DFT results

With PBEsol, we obtain for LuTi3N4 [Pm-3m] a bulk modulus K of 261 GPa.
With PET-OMAD-S (machine-learned potential), we obtain for ZnCd3Se4 [P-43m] a bulk modulus K of 54 GPa.
Calculations on AlB2-type NbB2 [P6/mmm] with PET-OMAD-S (machine-learned potential) yield a bulk modulus K of 253 GPa.
With PET-OMAD-S (machine-learned potential), we obtain for In4SbP3 [P-43m] a bulk modulus K of 57 GPa.
With PBE, we obtain for fcc Ir [Fm-3m] a bulk modulus K of 339 GPa. Experiment gives it a bulk modulus of 370 GPa (polycrystal, 298 K).
Calculations on AgSn3 [I4/mmm] with PBEsol yield a bulk modulus K of 63 GPa.
With PBEsol, we obtain for TaNbRu2 [P4/mmm] a bulk modulus K of 255 GPa.
Calculations on HgZnS2 [P63mc] with Stillinger-Weber (force field) yield a bulk modulus K of 87 GPa.
With PBEsol, we obtain for YAuO2 [P63/mmc] (on the lattice of YAgO2) a bulk modulus K of 124 GPa.
Calculations on δ-Al3Ni2 [P-3m1] with PBEsol yield a bulk modulus K of 143 GPa.
With PET-OMAD-S (machine-learned potential), we obtain for Li2RhIn [F-43m] a bulk modulus K of 79 GPa.
Calculations on L10 AuCu [P4/mmm] with PBEsol yield a bulk modulus K of 171 GPa. In the lab, AuCu (alloy, Fm-3m) shows a bulk modulus of 163 GPa ((C11+2C12)/3 from measured elastic constants).